Simulation summary

When Lu3C (Immm) is calculated with PBEsol+SOC, the computed energy band gap is 0.00 eV.
When ZnCdAs₂O₇ (Cc, monoclinic) is calculated with HSE, the computed energy band gap is 3.89 eV.
When Ba₂Mg₂As₂O (I4/mmm, tetragonal) is calculated with TASK, the computed energy band gap is 1.35 eV.
When In₂Ga₂PAs₃ (Fmm2, orthorhombic) is calculated with r²SCAN, the computed energy band gap is 0.53 eV.
We ran r2SCAN+rVV10 on Al₆N₂P₃As (P3m1, trigonal) and found that its computed energy band gap is 0.00 eV.
When TaW₂C₂ (C2/m, monoclinic) is calculated with HSE12s, the computed energy band gap is 0.00 eV.
When BaIBr (Pnma) is measured, the band gap is 5.58 eV (measured exciton peak). When BaIBr (Pnma, orthorhombic) is calculated with MS0, the computed energy band gap is 4.19 eV.
When HfZrTiTeS₅ (P1, triclinic) is calculated with r2SCAN+rVV10, the computed energy band gap is 0.55 eV.
Measurements on Ba2Bi3 (Immm) find a band gap of 0 eV (a metal, no gap). We ran optB88-vdW on Ba₂Bi₃ (C2/m, monoclinic) and found that its computed energy band gap is 0.00 eV.
When NiTa₂S₆ (P4₂/mnm, tetragonal) is calculated with GGA-PBEsol, the computed energy band gap is 0.00 eV.
We ran SCAN0 on Y2Se3 (C2/m) (-3% biaxial strain in the (001) plane) and found that its computed energy band gap is 2.80 eV.
When Ge₂SSe₃ (Cm, monoclinic) (-1.2% biaxial strain in the (001) plane) is calculated with HSE06+D3(BJ), the computed energy band gap is 1.85 eV.